BaFeCl4 (I4122)
functional: HSE06
calculated direct gap Eg^dir: 3.72 eV

Sr2Ag3ZnAl4 (P-4m2)
functional: r²SCAN
average QTAIM atomic volume of Sr: 19.4 Å³
average QTAIM atomic volume of Ag: 30.6 Å³
average QTAIM atomic volume of Zn: 22.9 Å³
average QTAIM atomic volume of Al: 15.8 Å³

La4SbTe3 (I4/mmm)
functional: r²SCAN+rVV10
avg. Im ε_inter for λ from 800 to 2500 nm: 1.6

Ba2SrLaS4 (P2/m)
functional: r²SCAN+rVV10
bulk modulus B0: 58 GPa

ferric phosphate (Pc)
functional: r²SCAN+U
distance to the convex hull: 34 meV atom⁻¹
mass density: 2.66 g/cm3
observed: FePO4 (phase not stated): density 3.04 g/cm³

KGaP2O7 (P21/c)
functional: r²SCAN
energy separation between the two highest valence bands: 0.00 eV

hafnium tetrabromide (P2/c)
functional: r²SCAN+rVV10
average QTAIM atomic volume of Hf: 12.8 Å³
average QTAIM atomic volume of Br: 36.4 Å³

TaMn3Ni12 (P4/mmm)
functional: r²SCAN
density of states at the Fermi level with spin-orbit coupling: 0.55 per eV per atom
cohesive energy with SOC: 4.73 eV/atom

SmMgPd (P-62m)
functional: r²SCAN
reflectivity (450 nm): 46 %
reflectivity (550 nm): 62 %
reflectivity (633 nm): 62 %
reflectivity (650 nm): 63 %

Ti4TaBi (P-1)
functional: r²SCAN
electric field gradient Vzz at Ta: 20.3 ×10²¹ V/m²
EFG asymmetry parameter η at the Ta site: 0.49
magnitude of the Ta quadrupole coupling constant: 1555 MHz
highest Ta NQR frequency: 325 MHz
electric field gradient Vzz at Bi: 11.1 ×10²¹ V/m²
EFG asymmetry parameter η at the Bi site: 0.89

MgTe (R3m)
functional: HSE06
calculated bandgap energy: 3.4 eV
observed: MgTe (F-43m): band gap 3.6 eV

YMgPd5As2 (P4/mmm)
functional: r²SCAN
electric field gradient Vzz at Y: -3.67 ×10²¹ V/m²
EFG asymmetry parameter η at the Y site: 0.00
electric field gradient Vzz at Mg: 0.08 ×10²¹ V/m²
EFG asymmetry parameter η at the Mg site: 0.00
magnitude of the Mg quadrupole coupling constant: 0.399 MHz
highest Mg NQR frequency: 0.120 MHz

K2NaBrF2 (P4/mmm)
functional: r²SCAN
magnitude of the Na quadrupole coupling constant: 8.17 MHz
highest Na NQR frequency: 4.08 MHz
electric field gradient Vzz at Br: 1.20 ×10²¹ V/m²
EFG asymmetry parameter η at the Br site: 0.00
magnitude of the Br quadrupole coupling constant: 8.93 MHz
highest Br NQR frequency: 4.47 MHz

MoNiPt6 (C2/m)
functional: r²SCAN
Mo 4d PDOS at EF (states/eV/Mo atom): 0.99
Ni 3d PDOS at EF (states/eV/Ni atom): 1.03
Pt 5d PDOS at EF (states/eV/Pt atom): 0.63

Hf2ZrNiPd3As4 (Pm)
functional: r²SCAN
volume: 18 A^3/atom

Ca(HSeO3)2·H2O (P-1)
functional: r²SCAN
C44: 18.4 GPa
C55: 10.6 GPa
C66: 18.1 GPa
C14: -0.2 GPa
C15: 1.7 GPa
C16: 0.2 GPa

YCu2B2C (I4/mmm)
functional: r²SCAN
Y 4d orbital occupancy per atom: 1.9
occupied Y 4d band center relative to the Fermi level: -3.71 eV
Cu 3d orbital occupancy per atom: 9.6
occupied Cu 3d band center relative to the Fermi level: -3.57 eV
B 2p orbital occupancy per atom: 2.7
occupied B 2p band center relative to the Fermi level: -4.45 eV

Ho2BiO2 (I4/mmm)
functional: r²SCAN
average QTAIM atomic volume of Ho: 15.1 Å³
average QTAIM atomic volume of Bi: 43.2 Å³
average QTAIM atomic volume of O: 12.7 Å³

Mg4RhCu3 (P4/mmm)
functional: r²SCAN
imaginary part of the interband dielectric function at 0.5 eV: 106
imaginary part of the interband dielectric function at 0.75 eV: 42
imaginary part of the interband dielectric function at 1 eV: 27
imaginary part of the interband dielectric function at 1.25 eV: 13
imaginary part of the interband dielectric function at 1.5 eV: 9.6
imaginary part of the interband dielectric function at 2 eV: 12

Sc3HfPt2 (Pmc21)
functional: r²SCAN
imaginary part of the interband dielectric function at 3 eV: 9.9
imaginary part of the interband dielectric function at 5 eV: 11

Ba2CaAlGe2 (Ibam)
functional: r²SCAN
volume: 30 A^3/atom

C12H30N2O14 (P-1)
functional: r²SCAN+rVV10 shifted to the HSE06 gap
direct absorption onset at α = 1 μm⁻¹: 5.07 eV
calculated E_onset − Eg: 0.00 eV
direct absorption onset at α = 10 μm⁻¹: 6.75 eV
optical absorption coefficient for vertical transitions at a wavelength of 589 nm: 0.00 per μm
ideal solar cell efficiency for a 0.5 μm thick absorber with direct absorption only: 0.0 %

EuNiGe2 (Cmcm)
functional: r²SCAN
logarithmic derivative of the magnetic moment with respect to volume: 0.06
bulk modulus B: 86.5 GPa

Y3Al2Ge4 (C2/m)
functional: r²SCAN
C46: 9.4 GPa